| Crystal | Symmetry | Case | Theory | Result | measured |
|---|---|---|---|---|---|
| MgIrP | P-6m2, no. 187 | - | DFT-HSE06 | mean density of states in a window of roughly ±0.2 eV centred on E_F 0.376 states/eV per atom | - |
| NiAs-type scandium monotelluride | - | under uniaxial strain of -2% in the [1-100] direction | DFT (LDA) | mean density of states in a window of roughly ±0.2 eV centred on E_F 0.785 states/eV per atom; average Fermi velocity 3.245 10⁵ m/s; uniaxial normal stress (compression negative) -1.447 GPa | - |
| CaAl2La | Fm-3m, no. 225 | - | DFT-HSE06 | mean density of states in a window of roughly ±0.2 eV centred on E_F 0.539 states/eV per atom; average Fermi velocity 6.355 10⁵ m/s | - |
| NiNbAl2 | P4/mmm, no. 123 | - | DFT-PBEsol | mean density of states in a window of roughly ±0.2 eV centred on E_F 0.564 states/eV per atom; average Fermi velocity 4.018 10⁵ m/s; Hill-averaged shear modulus G_H 88.27 GPa; aggregate Young's modulus Y (VRH) 223.5 GPa; C11 255.9 GPa; C12 108.0 GPa | - |
| Sc3Ru2Tl | P4/mmm, no. 123 | - | DFT-r2SCAN | mean density of states in a window of roughly ±0.2 eV centred on E_F 0.446 states/eV per atom | - |
| Ti3MoSi2 | Cmmm, no. 65 | - | DFT-PBEsol | mean density of states in a window of roughly ±0.2 eV centred on E_F 0.826 states/eV per atom; Hill-averaged shear modulus G_H 72.39 GPa; aggregate Young's modulus Y (VRH) 189.8 GPa; Poisson's ratio ν_H in the Hill approximation 0.311; v_L (polycrystal) 6.859 km s⁻¹; isotropic aggregate V_S 3.591 km s⁻¹ | - |
| MoFe3Si2 | P4/mmm | +1.6% uniaxial strain along [001], other dimensions held | vdW-DF-C09 | mean density of states in a window of roughly ±0.2 eV centred on E_F 0.628 states/eV per atom; total energy per atom referenced to zero strain 4.071 meV/atom; uniaxial normal stress (compression negative) 6.748 GPa | - |
| Ra2LaMoO6 | Fm-3m | - | PBEsol+SOC | mean density of states in a window of roughly ±0.2 eV centred on E_F 0.375 states/eV per atom | - |
| Re (rhenium) | Pm-3n, no. 223 | - | TM | mean density of states in a window of roughly ±0.2 eV centred on E_F 1.032 states/eV per atom | - |
| Pb2CuO2F2 | I4/mmm | on the lattice of Ba2CuO2F2 | DFT-PBEsol | mean density of states in a window of roughly ±0.2 eV centred on E_F 0.137 states/eV per atom | - |
| IrRhAl2 | Cmme | - | BEEF-vdW | mean density of states in a window of roughly ±0.2 eV centred on E_F 0.525 states/eV per atom | - |
| Au (gold) | - | under uniaxial strain of -3% in the [001] direction | WC | mean density of states in a window of roughly ±0.2 eV centred on E_F 0.287 states/eV per atom; average Fermi velocity 13.31 10⁵ m/s; polarization-averaged intraband plasma energy 8.876 eV; ab-plane unscreened plasma frequency 8.902 eV; free-carrier plasma energy in the c direction 8.825 eV; (ρλ)_avg over directions 8.402 10⁻¹⁶ Ω m² | unstrained Au (Fm-3m): plasma energy = 9.03 eV (Drude fit by eye to infrared optical constants), plasma energy = 8.7 eV |
| Ta2AlCo5 | C222, no. 21 | under uniaxial strain of -1.2% in the [100] direction | OFR2 | mean density of states in a window of roughly ±0.2 eV centred on E_F 0.837 states/eV per atom; spin polarisation near the Fermi level -36.62 %; max. atomic spin moment m_s 1.035 μB | - |
| Ta5Fe | Cmmm | - | DFT-PBEsol | mean density of states in a window of roughly ±0.2 eV centred on E_F 0.793 states/eV per atom; Hill-averaged shear modulus G_H 76.91 GPa; aggregate Young's modulus Y (VRH) 206.6 GPa; Poisson's ratio ν_H in the Hill approximation 0.343; v_L (polycrystal) 4.445 km s⁻¹; isotropic aggregate V_S 2.173 km s⁻¹ | - |
| CrNi2 | Immm, no. 71 | cell parameters taken from MoNi2 | OFR2 | mean density of states in a window of roughly ±0.2 eV centred on E_F 1.068 states/eV per atom; average Fermi velocity 2.501 10⁵ m/s | - |
| YSc3C2S2 | P3m1, no. 156 | - | SCAN+rVV10 | mean density of states in a window of roughly ±0.2 eV centred on E_F 0.029 states/eV per atom | - |
| SrAlSn | P-6m2, no. 187 | - | SCAN | mean density of states in a window of roughly ±0.2 eV centred on E_F 0.367 states/eV per atom; average Fermi velocity 6.731 10⁵ m/s | - |
| Cr3N2 | R-3m, no. 166 | cell parameters taken from Mo3N2 | DFT-PBEsol | mean density of states in a window of roughly ±0.2 eV centred on E_F 1.091 states/eV per atom | - |
| NbCdBr4 | C2/m, no. 12 | cell parameters taken from NbCdI4 | HISS+SOC | mean density of states in a window of roughly ±0.2 eV centred on E_F 0.309 states/eV per atom | - |
| Rh2ZnGa | P4/mmm | - | r2SCAN+D3(BJ) | mean density of states in a window of roughly ±0.2 eV centred on E_F 0.259 states/eV per atom; average Fermi velocity 7.626 10⁵ m/s | - |
| antiperovskite Cu3ZnN | - | - | DFT-r2SCAN | mean density of states in a window of roughly ±0.2 eV centred on E_F 0.407 states/eV per atom; polarization-averaged intraband plasma energy 4.590 eV; (ρλ)_avg over directions 13.75 10⁻¹⁶ Ω m² | - |
| MoPd4 | R-3m | - | WC | mean density of states in a window of roughly ±0.2 eV centred on E_F 1.289 states/eV per atom | - |
| WTiSi | Pmmn, no. 59 | - | WC | mean density of states in a window of roughly ±0.2 eV centred on E_F 0.555 states/eV per atom | - |
| HfTi3Mo2Pt2 | I4mm | - | DFT-r2SCAN | mean density of states in a window of roughly ±0.2 eV centred on E_F 0.627 states/eV per atom | - |
| SrZrPt2 | P4/mmm, no. 123 | - | DFT-HSE06 | mean density of states in a window of roughly ±0.2 eV centred on E_F 0.430 states/eV per atom; average Fermi velocity 5.473 10⁵ m/s | - |
| HfZrZn | P63/mmc, no. 194 | - | BEEF-vdW | mean density of states in a window of roughly ±0.2 eV centred on E_F 1.354 states/eV per atom | - |
| Gd2AsN | P4/mmm, no. 123 | - | TASK | mean density of states in a window of roughly ±0.2 eV centred on E_F 0.035 states/eV per atom; spin polarisation near the Fermi level 98.09 %; max. atomic spin moment m_s 6.796 μB | - |
| ZrVW4 | F-43m, no. 216 | cell parameters taken from ZrNbW4 | OFR2 | mean density of states in a window of roughly ±0.2 eV centred on E_F 0.629 states/eV per atom | - |
| RuPt | R-3m | - | PBEsol+SOC | mean density of states in a window of roughly ±0.2 eV centred on E_F 0.987 states/eV per atom | - |
| PdRhIn2 | Fm-3m | - | DFT-r2SCAN | mean density of states in a window of roughly ±0.2 eV centred on E_F 0.496 states/eV per atom; average Fermi velocity 7.009 10⁵ m/s; Hill-averaged shear modulus G_H 28.89 GPa; aggregate Young's modulus Y (VRH) 81.51 GPa; C11 160.1 GPa; C12 148.6 GPa | - |
| BaCu3Si | R3m | - | DFT-r2SCAN | mean density of states in a window of roughly ±0.2 eV centred on E_F 0.287 states/eV per atom | - |
| AuCu4Sb | F-43m | - | DFT-r2SCAN | mean density of states in a window of roughly ±0.2 eV centred on E_F 0.212 states/eV per atom | - |